crystal	space group	case	observed	method	remark	result
GaAu3Ca2	Pmm2, #25	-	-	PBEsol	-	formation energy -0.68 eV atom⁻¹
BaMgAl2Ga	F222	-	-	HSEsol	-	mean atomic volume 24.1 Å^3/atom
Rb2CsPF6	R3, #146	-	-	mBEEF	-	computed band-gap energy 5.11 eV
GaB2P3	P3m1, #156	-	-	SevenNet-0 (machine-learned potential)	-	C44 43.51 GPa; ν_VRH 0.326; calculated Vickers hardness (empirical relation) 7.077 GPa; longitudinal wave speed cL in a polycrystal 7.101 km/s; transverse sound velocity vt of the polycrystalline aggregate 3.605 km/s; Debye temperature ΘD from the average sound velocity 497.4 K
C54 titanium disilicide	Fddd, #70	-	band gap = 0 eV (face-centred orthorhombic, a metal, no gap)	SCAN	-	computed band-gap energy 0.00 eV
PbSn4SeTe4	I4mm	-	-	r2SCAN	doubtful: the gap is so narrow that the bands may be inverted	hole eff. mass (directional harmonic avg.) 0.091 mₑ
GaIn5P4Sb2	C222, #21	+0.5% uniaxial strain along [010]	-	PBEsol	-	softest optical mode frequency at q = 0 (negative if unstable) 42.56 cm^-1
Ta4NbMoC3	P3m1	-	-	HSE06	-	mean atomic volume 13.5 Å^3/atom
AlTiC2	P-6m2, #187	-	-	PET-OMat-S (machine-learned potential)	-	formation energy -0.07 eV atom⁻¹
Cu2Zr8InMg	I4/mmm, #139	-	-	PBEsol	-	B0 98 GPa
Mg2NF	I41/amd	-1% biaxial strain in the (110) plane	unstrained Mg2NF (I41/amd): a = 4.186, c = 10.042 Å (diffraction); unstrained Mg2NF (tetragonal, I41/amd): density = 3.07 g/cm³ (X-ray density, powder X-ray diffraction)	PBEsol	-	lattice constant a 4.169 Å; unit-cell edge length c 9.916 Å; density 3.146 g/cm^3; mean nearest-neighbour distance 2.114 Å; minimum first-shell distance around Mg 2.114 Å; maximum first-shell bond length around magnesium 2.124 Å
GeO2	I-4	-	GeO2 (rutile, P42/mnm): band gap = 4.68 eV (10 K, optical absorption)	HSE06	-	computed band-gap energy 5.78 eV
Li2RbCs3P2	Pm, #6	+3% uniaxial strain along [100], other dimensions held	-	r2SCAN	-	computed minimum vertical band gap 1.329 eV
V2NbC2	R-3m, #166	-	-	PET-MAD-S 1.6 (machine-learned potential)	-	C44 91.28 GPa; ν_VRH 0.243; longitudinal wave speed cL in a polycrystal 7.699 km/s; transverse sound velocity vt of the polycrystalline aggregate 4.484 km/s; Debye temperature ΘD from the average sound velocity 663.1 K
InFrS2	C2/c, #15	-	-	r2SCAN	-	mean atomic volume 36.4 Å^3/atom
Pd3Se2	R32, #155	-	-	HSEsol	-	mean atomic volume 18.1 Å^3/atom
Ca3GeO5	P-43m, #215	-	-	r2SCAN	-	computed band-gap energy 3.13 eV
RhRbTe2	P-3m1, #164	-	-	PBEsol	-	B0 46 GPa
t-zirconium oxide	-	+1% biaxial strain in the (100) plane	-	WC	-	strain energy 1.817 meV atom⁻¹; avg. in-plane stress (+ = tension) 2.798 GPa
ordered PbS0.8Se0.2	R3m, #160	on the lattice of Hg5S4Se	-	HSE06	-	computed minimum vertical band gap 0.779 eV
ordered Hg0.75Zn0.25S	R3m, #160	-	-	PBEsol	without LO-TO splitting	top zone-centre optical mode 317 cm^-1
Hg2Ge2N3As	C2, #5	-	-	LDA	-	formation energy 0.05 eV atom⁻¹
NiMgO2	P4/mmm, #123	-	-	r2SCAN+rVV10	-	maximum local spin moment 1.701 μB
ZrLiAg	P4/nmm	-	-	PBEsol	-	formation energy 0.00 eV atom⁻¹